Computed values

Crystal, Symmetry, System, Method, Atomic volume [A^3/atom], observed
CHg₄I₄, I4/mmm, -, SevenNet-l3i5 (machine-learned potential), 28, -
FeCoB2, P21/m, -1.2% biaxial strain in the (010) plane, GGA-PBEsol, 8, -
CHfN₂Ti₂, Imm2, -, GGA-PBE, 11, -
B1 lanthanum antimonide, -, "biaxial ε∥ = +1%, (001) plane", r²SCAN, 36, unstrained LaSb (Fm-3m): volume 34.17 Å³/atom (diffraction)
PdPtSi₂, Pmc2₁, "biaxial ε∥ = +1%, (001) plane", PET-OMat-S (machine-learned potential), 15, -
S₂SnZn, P6̄m2, -, DFT-LDA, 26, -
Li₈OS₃, Pm3̄m, -, GGA-PBEsol, 13, -
B₄CuFe₂Pt, Pm, -, MACE-MPA-0 (machine-learned potential), 9, -
Ge₂PdPt₅Si, Amm2, -1.5% uniaxial strain parallel to [010], PET-OMat-S (machine-learned potential), 15, -
Li₆SiTe₈W, P4̄2m, -, AM05, 37, -
GaInSe₃, I4/mcm, -, GGA-PBEsol, 23, -
In₄SSe₂Te, P3m1, "ordering with P3m1 symmetry, 12% of pairs unlike", PBE+D3(BJ), 30, -